Compound & Symmetry & Case & Functional & Remark & Result & lab value \\
\hline
ZrSSe & C2/m, #12 & two-dimensional crystal, 1 layer & HSE06@PBE & - & theoretical band gap 1.69 eV & bulk ZrSSe (alloy, P-3m1): band gap = 1.32 eV (optical absorption) \\
ScYCl$_2$ & P2/m, #10 & two-dimensional crystal, 1 layer & DFT (LDA) & - & density of states within about 0.2 eV of the Fermi level 1.067 states/eV per atom & - \\
InAl4Sb5 & R3m & (11-20) surface, 8.8 Å film & DFT-PBEsol & - & surface energy 0.56 J/m² & - \\
ZrTi & P-3m1 & (10-10) surface, 5.3 Å film & DFT-PBEsol & - & surface energy 1.83 J/m² & - \\
BC$_2$N & P222$_1$, #17 & (110)-oriented surface, 5.1 Å film & HSE06@PBE & - & theoretical smallest direct gap 2.729 eV & - \\
Sn$_2$Si$_3$C$_4$Ge & Cm, #8 & Ge$_\text{C}^{0}$ (site 3 of 4), 30-atom cell & DFT-PBEsol & - & density of states within about 0.4 eV of the Fermi level 0.108 states/eV per atom & - \\
Sn$_2$CuAu & P$\bar{6}$m2, #187 & (11$\bar{2}$0)-oriented surface, 8.6 Å film & DFT-PBE & - & density of states within about 0.2 eV of the Fermi level 0.385 states/eV per atom & - \\
Ge$_3$Si$_2$C$_3$ & P3m1, #156 & (11$\bar{2}$0)-oriented surface, 8.2 Å film & PW91 & - & density of states within about 0.2 eV of the Fermi level 0.255 states/eV per atom & - \\
Mg4CdSe5 & Cm & neutral Se vacancy (site 1 of 5), 30-atom cell, from the pure elements & MACE-MPA-0 (machine-learned potential) & - & formation energy 3.59 eV & - \\
Pd3PAs & Pmm2 & - & DFT-PBEsol & - & lattice constant a 3.850 Å; lattice constant b 4.126 Å; lattice constant c 5.564 Å; density 7.988 g/cm³; mean distance to the nearest neighbour 2.387 Å; mean distance from Pd to its 6 nearest neighbours 2.562 Å & - \\
WTaSi$_4$ & F222, #22 & - & DFT-PBEsol & - & volume 13.9 Å³ per atom & - \\
Sn$_4$PbSeTe$_4$ & Fmm2, #42 & Bi$_\text{Te}$ (site 2 of 4), 1 in 12 & SevenNet-0 (machine-learned potential) & doubtful & substitution energy 0.96 eV & - \\
Fe$_3$C & Pnma, #62 & B$_\text{C}$, 12.5% B & DFT-PBEsol & - & density of states within about 0.4 eV of the Fermi level 0.974 states/eV per atom; spin polarisation near the Fermi level -3.32 %; net spin moment of the cell 39.77 μB; largest spin moment on one atom 1.806 μB & - \\
AlGaPAs & P3m1, #156 & S$_\text{As}$, 1 in 9 & DFT-HSE06 & - & theoretical widest gap near the Fermi level 2.031 eV; theoretical gap between filled and empty levels 0.000 eV & - \\
NbTa$_2$C$_3$ & Immm, #71 & (001)-oriented surface, 4.8 Å film & DFT (LDA) & - & work function 4.55 eV & - \\
alpha-PbO2-type SnO$_2$ & Pbcn, #60 & (001)-oriented surface, 5.3 Å film & DFT (LDA) & - & ionization energy 7.60 eV & SnO2 (P42/mnm): ionisation energy = 8.6 eV \\
InScO$_3$ & R$\bar{3}$, #148 & (0001)-oriented surface, 9.6 Å film & DFT (LDA) & doubtful: it includes the strain energy of another functional's geometry & surface energy 1.35 J/m² & - \\
rutile TiO$_2$ & - & (001)-oriented surface, 7.4 Å film & HSEsol & - & theoretical band gap 3.01 eV & bulk TiO2 (rutile, P42/mnm): band gap = 3.0 eV (direct) \\
TiGeSi & Fdd2, #43 & Ga$_\text{Si}$, 1 in 12 & DFT-PBEsol & - & substitution energy 0.37 eV & - \\
CsRb$_3$Cl$_3$I & Pm$\bar{3}$m, #221 & Te$_\text{I}$, 1 in 4 & DFT-PBE & - & lattice constant a 7.045 Å; mean distance from the doped site to its 6 nearest neighbours 3.539 Å; change in volume per atom 0.188 % & - \\
MnMg$_3$Te$_4$ & P$\bar{4}$m2, #115 & Mg$_\text{i}^{0}$, 32-atom cell, from the pure elements & PET-OMat-S (machine-learned potential) & - & formation energy 0.30 eV & - \\
ZnMn & Pm$\bar{3}$m, #221 & (110)-oriented surface, 10.4 Å film & DFT-PBEsol & - & magnetic moment 1.57 μB per atom & - \\
Li$_4$NCl & R$\bar{3}$m, #166 & (11$\bar{2}$0)-oriented surface, 5.4 Å film & DFT-PBEsol & - & theoretical band gap 1.40 eV & - \\
InBP$_2$ & P3m1, #156 & - & SevenNet-0 (machine-learned potential) & - & formation energy 0.13 eV per atom & - \\